Within r2SCAN0, NaMnF3 (Pnma) is found to have a theoretical band gap of 6.27 eV.

Within rVV10, Pb5Ge3O11 (P3) is found to have an elastic constant C33 of 95.3 GPa, an elastic constant C44 of 19.9 GPa and an elastic constant C66 of 21.3 GPa. In experiments on Pb5Ge3O11 (P3), the C33 is 94.2 GPa (298 K, ultrasonic), the C44 is 22.3 GPa (298 K, ultrasonic) and the C66 is 21.3 GPa (298 K, ultrasonic pulse superposition).

FeTe2O5Br (P21/c, #14) was studied in HSE06+D3 (remark: D3 may have made this false), where its magnetic moment equals 0.00 μB/atom.

1T-SnSe2 (P-3m1, #164) was studied in RPBE (remark: it relaxed far from the starting structure), where its lattice constant a equals 3.912 Å and its lattice constant c equals 8.354 Å. Measurements on it find a = 3.811 Å (CdI2 type (C6)).

Within PBE0, Ba3Bi2TeO9 (P-3c1, #165) is found to have a volume of 16.4 Å³/atom. Experiment gives it a volume of 16.41 Å³/atom (diffraction).

rock-salt SrTe (Fm-3m, #225) was studied in revTPSS, where its elastic constant C33 equals 81.1 GPa, its elastic constant C44 equals 14.9 GPa and its elastic constant C66 equals 14.9 GPa.

Within revPBE+D3, C15 RbBi2 is found to have a formation energy of -0.29 eV/atom.

ilmenite-type CoTiO3 was studied in B3LYP, where its static dielectric constant equals 22.3. In the lab, it shows a static permittivity of 19.5 (ceramic, at microwave frequency).

Within r2SCAN+rVV10, CsSCN (Pnma, #62) is found to have an elastic constant C33 of 33.9 GPa, an elastic constant C44 of 3.3 GPa and an elastic constant C66 of 4.1 GPa.

witherite (BaCO3) (Pnma, #62) was studied in vdW-DF2, where its volume equals 16.2 Å³/atom. In experiments on it, the volume is 15.19 Å³/atom (diffraction).

Within revTPSS, ScCl3 (R-3, #148) (remark: it relaxed far from the starting structure) is found to have a formation energy of -2.20 eV/atom. In the lab, it shows a formation enthalpy of -925.1 kJ/mol (298 K).

antifluorite K2Te was studied in PBEsol, where its formation energy equals -1.00 eV/atom.

tetragonal LaC2 (I4/mmm, #139) was studied in HSE06, where its volume equals 16.9 Å³/atom. Experiment gives LaC2 (I4/mmm) a volume of 16.95 Å³/atom (diffraction).

rhodochrosite (MnCO3) was studied in r2SCAN+U, where its lattice constant a equals 4.788 Å and its lattice constant c equals 15.629 Å. Experimentally, it has a = 4.768, c = 15.635 Å (rhodochrosite, single crystal, X-ray diffraction).

Within BLYP, Reuss's bound, as under hydrostatic pressure, CaMgSi2O6 diopside is found to have a bulk modulus of 83 GPa. Experimentally, it has a bulk modulus of 113 GPa (diopside).

cubic VO was studied in LDA, where its lattice constant a equals 4.120 Å. In experiments on VO (Fm-3m), a = 4.09 Å (NaCl type, at 1:1 composition, vacancies on both sublattices).